Computed values

a (0001)-oriented hexagonal close-packed Li surface (10.2 Å slab) was studied in PET-MAD-S 1.6 (machine-learned potential), where its surface energy per unit area equals 0.51 J m-2.

a (110)-oriented zinc blende Si0.5Ge0.5 surface [F-43m] (21.8 Å film with H-terminated surfaces) was studied in r2SCAN, where its E_surf with the bulk solid and H2 molecules as reference states equals 0.275 J m-2.

monoclinic ordered Mg2.5Zn2.5Ag [Pm] was studied in PBE, where its calculated electronic band gap equals 0.00 eV.

As measured, MoS2 (2H monolayer, P63/mmc) has an ionisation energy of 6.02 eV (monolayer, UPS). A nanosheet of 3R-MoS2 [R3m] (N = 3 layers) was studied in HSE06 (remark: doubtful), where its E_vac − E_VBM equals 5.56 eV.

Within PBEsol+D3(BJ), I on the S site in trigonal GeSSe [P3m1] (1 of 9 replaced) is found to have a calculated energy separation between the highest filled and lowest empty states of 0.000 eV.

In experiments on MgO (Fm-3m), the ionisation energy is 6.7 eV (MIES). Within LAK, a (110)-oriented B1 MgO surface (7.4 Å slab) is found to have an E_vac − E_VBM of 4.89 eV.

Within SevenNet-l3i5 (machine-learned potential), orthorhombic Ir2MoTaSi2 [Pmc21] is found to have a bulk modulus K of 229 GPa.

A neutral Se-on-Mo antisite (site 1 of 3) in trigonal Mo3WS3Se5 [P3m1] (supercell size: 36 atoms) was studied in PBE+D3(BJ) (remark: doubtful), where its net spin magnetization integrated over the cell equals 0.240 μ_B and its largest on-site spin moment equals 0.086 μ_B.

When RuS2 (Pa-3) is measured, a = 5.59 Å (pyrite). pyrite-type RuS2 [Pa-3] was studied in r2SCAN, where its lattice parameter a equals 5.633 angstrom.

A neutral Ti-on-Al antisite in tetragonal AlNi6Ti [P4/mmm] (supercell size: 32 atoms) was studied in PBE (remark: doubtful), where its average DOS within approximately ±0.4 eV of the Fermi level equals 0.487 states/eV per atom.

A neutral O vacancy (next to 2 Ir and 1 W) in orthorhombic IrWO4 [Cmmm] (supercell size: 24 atoms) was studied in PBE, where its average DOS within approximately ±0.4 eV of the Fermi level equals 0.349 states/eV per atom.

A neutral Li-on-As antisite in tetragonal MnLiAs [P4/nmm] (supercell size: 24 atoms) was studied in PBEsol, where its net spin magnetization integrated over the cell equals 0.000 μ_B and its largest on-site spin moment equals 3.345 μ_B.

Within LDA, a nanosheet of rhombohedral HgPbSe2 [R3m] (1-layer-thick film) is found to have a ΔEf of -0.10 eV/atom.

Within HSE06@PBE, a neutral Te-on-Se antisite (site 1 of 2) in monoclinic RbCsTeSe4 [Cm] (supercell size: 28 atoms) is found to have a calculated maximum gap around the Fermi energy of 1.650 eV and a calculated energy separation between the highest filled and lowest empty states of 1.650 eV.

a (110)-oriented orthorhombic ordered Mg0.5Cd0.5Se surface [Pmn21] (7.6 Å slab) was studied in PET-OMat-S (machine-learned potential), where its surface energy per unit area equals 0.64 J m-2.

a (001)-oriented orthorhombic SnTi3 surface (7.0 Å slab) was studied in r²SCAN+rVV10, where its work function φ equals 4.34 eV.